- Ca2SeTe (P4/mmm): DFT-HSE06 calculated lowest direct bandgap 2.575 eV
- tetragonal PbMgC4N4S4 (#82): evGW@r²SCAN calculated lowest direct bandgap 4.380 eV
- cubic thallium silver bismuth chloride (Tl2AgBiCl6) (#225): DFT (LDA) calculated lowest direct bandgap 1.964 eV
- open-framework Si (Si24) (#63), +2.25% shear, axes [010] and [001]: r²SCAN+rVV10 calculated lowest direct bandgap 0.736 eV [experiment: unstrained Si (Cmcm): smallest direct gap 1.39 eV (powder, optical absorption edge)]